DFT results

Within vdW-DF, Mg₂AsI [R3m] (at the lattice parameters of Mg₂AsBr) is found to have a computed band-gap energy of 1.07 eV.
NbTaO₅ [P1] (67% unlike-species pairs, P1 ordering) was studied in HSE06@PBE (remark: doubtful: the cells may differ in a second way, such as a distortion that only some of them made, so their differences needn't come from the stated change), where its computed band-gap energy equals 4.00 eV.
PdTiSi₂ [Pmc2₁] (ε_biax = -1% in the (010) plane) was studied in PBE, where its computed band-gap energy equals 0.00 eV.
Zn₂K [Fd-3m] was studied in TPSS, where its computed band-gap energy equals 0.00 eV.
Within PBEsol, cubic PbHfO3 [Pm-3m] is found to have a computed band-gap energy of 2.39 eV. Measurements on PbHfO3 (perovskite, Pbam) find a band gap of 3.4 eV (optical measurement).
Within GW (G0W0 from PBEsol), Au₃CsO₂ [P-3m1] is found to have a computed band-gap energy of 3.31 eV.
Within PBE, ordered PbHf₀.₅Ti₀.₅O₃ [P4mm] is found to have a computed band-gap energy of 1.73 eV.
Within PBE, Ga₃YTe₄ [I422] is found to have a computed band-gap energy of 0.00 eV.
NaP₂BiSe₆ [P2₁] (ε_biax = -0.5% in the (001) plane) was studied in GLLB-SC, where its computed band-gap energy equals 2.98 eV.
Within r2SCAN+D3(BJ), LiKTe [P4/nmm] is found to have a computed band-gap energy of 3.22 eV.
Cd3Zn2S3Se2 [R3m] was studied in LDA, where its computed band-gap energy equals 1.07 eV.
Within PBEsol, a sheet of CdI2 is found to have a computed band-gap energy of 2.45 eV.
ordered Sn₀.₅Si₀.₅C [P3m1] was studied in GLLB-SC, where its computed band-gap energy equals 2.01 eV.
Within GW (G0W0 from PBE), ZnMg₂O₃ [P-3m1] is found to have a computed band-gap energy of 4.69 eV.
VTi₃Si₃Ge [Pm] (ε_biax = -1% in the (010) plane) was studied in PBE, where its computed band-gap energy equals 0.00 eV.
Within rev-vdW-DF2, ordered MoS₀.₅SeTe₀.₅ [P3m1] (under biaxial strain of +1.5% in the (0001) plane, other dimensions fixed) is found to have a computed band-gap energy of 0.34 eV.